Simulation summary

With r²SCAN, we obtain for TaVB4 in P6/mmm, No. 191 a lattice parameter along the a axis of 3.047 angstrom, a c-axis length of 6.306 angstrom, a theoretical density of 9.011 g/cm3 and a mean nearest-neighbour (NN) spacing of 1.960 angstrom.
With rVV10, we obtain for SrPb3O4 in I4mm, No. 107 an electron effective mass of 0.46 m0.
Calculations on SrNbO3 in P4/mbm, No. 127 with HSE yield a DOS within ~0.2 eV of EF of 0.213 states/eV per atom.
Calculations on Ni2AgSn in P6_3/mmc, No. 194 with r²SCAN yield a formation energy from the elements of 0.06 eV atom⁻¹.
Calculations on Gd3YO in Pm-3m, No. 221 (at 0.5 GPa) with HSE12s yield a lowest zone-center optical phonon frequency (negative if imaginary) of 89.98 cm-1.
With PBEsol+D3(BJ), we obtain for MgF2 in Pbcn (remark: doubtful: it includes the strain energy of another functional's geometry) a total energy with respect to the rutile-type structure of 5.25 meV per atom.
With GGA-PBEsol, we obtain for In2GaAlS4 in I-4 a volume per atom of 23.5 Å^3/atom.
With r²SCAN, we obtain for Mg4HgSe2Te3 in Imm2, No. 44 (on the lattice of Mg4MnSe2Te3) a calculated energy band gap of 1.68 eV.
Calculations on D03 Ta3W with GGA-PBEsol (remark: without LO-TO splitting) yield a highest optical phonon frequency at Γ of 184 cm-1.
Calculations on CaPdSn in P4/nmm with PBEsol+SOC yield a calculated energy band gap of 0.00 eV.
With r²SCAN, we obtain for Ca2SiGe3O10 in P-1, No. 2 a static dielectric constant of 11.0.
In the lab, Co (P63/mmc) shows a volume of 11.08 Å³/atom (diffraction). Calculations on hcp Co with r²SCAN yield a volume per atom of 10.6 Å^3/atom.
With vdW-DF2, we obtain for Mo2TiC3 in I4/mmm, No. 139 a volume per atom of 11.0 Å^3/atom.
Calculations on AgMgInS3 in Cm with GGA-PBEsol yield an elastic Debye temperature θD of 231.9 K.
Calculations on RuWP2 in P6_3/mmc, No. 194 with PET-OMat-S (machine-learned potential) yield an elastic stiffness c44 of 153.5 GPa, a Poisson's ratio from the Hill-averaged bulk and shear moduli of 0.379, an isotropic aggregate VP of 5.358 km s⁻¹, a shear sound speed (polycrystalline) of 2.369 km s⁻¹ and an elastic Debye temperature θD of 327.0 K.
Calculations on ScBC in P6_3/mmc, No. 194 with r²SCAN yield a volume per atom of 8.9 Å^3/atom.
With GLLB-SC, we obtain for Mg2Ge4S3Se3 in Cm, No. 8 a calculated direct band gap of 1.325 eV.
Calculations on CuSc2ZrO in P4/mmm, No. 123 with HISS yield a calculated energy band gap of 0.00 eV.
Calculations on spinel Hf3N4 with RPA@r2SCAN yield a formation energy from the elements of -1.70 eV atom⁻¹.
Calculations on PdCu3 in P6_3/mmc, No. 194 with BEEF-vdW (remark: doubtful: it includes the strain energy of another functional's geometry) yield a ΔE (vs. I4/mmm phase) of -0.97 meV per atom.
Calculations on Ag2CdGeTe2Se2 in C2, No. 5 with GGA-PBEsol yield a lowest zone-center optical phonon frequency (negative if imaginary) of 27.38 cm-1.
With r²SCAN, we obtain for Cd3Zn2STe4 in R3m, No. 160 (remark: doubtful) a phonon thermal conductivity along the c-axis at 300 K of 2.942 W m-1 K-1.
Calculations on YCo2B2 in I4/mmm, No. 139 with r2SCAN+rVV10 yield a DOS within ~0.2 eV of EF of 0.309 states/eV per atom.
With LDA, we obtain for hexagonal diamond Sn in P6_3/mmc, No. 194 (-1% biaxial strain in the (0001) plane) a DOS within ~0.2 eV of EF of 0.070 states/eV per atom.
Calculations on Ta2AuAl in P4/mmm with rSCAN yield a formation energy from the elements of -0.20 eV atom⁻¹.
With HSE, we obtain for MgRuGa in Pmmm (+1.6% biaxial strain in the (100) plane) a volume per atom of 18.3 Å^3/atom.
Calculations on W4Nb3 in R-3m, No. 166 with PET-OMAD-S (machine-learned potential) (remark: without LO-TO splitting) yield a highest optical phonon frequency at Γ of 228 cm-1.
With PET-MAD-S 1.6 (machine-learned potential), we obtain for ZrVN2 in P-6, No. 174 a formation energy from the elements of -1.35 eV atom⁻¹.
With HSE12s, we obtain for Sr2ZnO3 in Immm a calculated direct band gap of 2.692 eV.
Calculations on Ba4Tl3InSb4 in Cm, No. 8 with optPBE-vdW yield a volume per atom of 39.8 Å^3/atom.
Calculations on Ti5Ag in Cmmm with EAM (force field) yield a lowest zone-center optical phonon frequency (negative if imaginary) of 124.8 cm-1.
Calculations on Al5P2AsN2 in I-4m2, No. 119 (at 6 GPa) with GGA-PBEsol yield a volume per atom of 15.3 Å^3/atom.